Compound	Space group	System	Functional	Average volume per atom [Å³/atom]	experimental value
chalcopyrite copper indium selenide	-	+2.4% (110) biaxial strain	DFT (PBEsol)	25	unstrained CuInSe2 (I-42d): volume 24.30 Å³/atom (293 K, diffraction)
YZr₂Al₆	#191	-	MACE-MPA-0 (machine-learned potential)	19	-
HfZrCGe	#187	-	r2SCAN meta-GGA	16	-
LiHfIrSn	F-43m	-	r2SCAN meta-GGA	17	-